First-principles data

[DFT (r2SCAN)] HfNbGe (Pnma), (101) surface: work function φ = 4.00 eV
[DFT-PBEsol] (010)-oriented Zr2ZnN surface (Cmcm): work function φ = 4.70 eV
[r2SCAN+rVV10] Tl (elemental thallium) (P6_3/mmc), (11-21) facet: work function φ = 3.65 eV; vs lab value: Tl (P63/mmc): work function = 3.84 eV (compiled value for the polycrystalline element)
[r2SCAN+rVV10] (110)-oriented AgCdSb surface (F-43m): work function φ = 4.63 eV
[DFT (r2SCAN)] (110)-oriented Ba24Sr11ScO36 surface (Pmm2): work function φ = 1.87 eV
[DFT (r2SCAN)] (110)-oriented Mn2Co3Al surface (Cmmm): work function φ = 4.32 eV
[DFT (r2SCAN)] (10-12)-oriented Sc5Sn3 surface (P6_3/mcm): work function φ = 3.85 eV
[DFT (r2SCAN)] Ir5Pt (P4/mmm), (203) surface: work function φ = 5.22 eV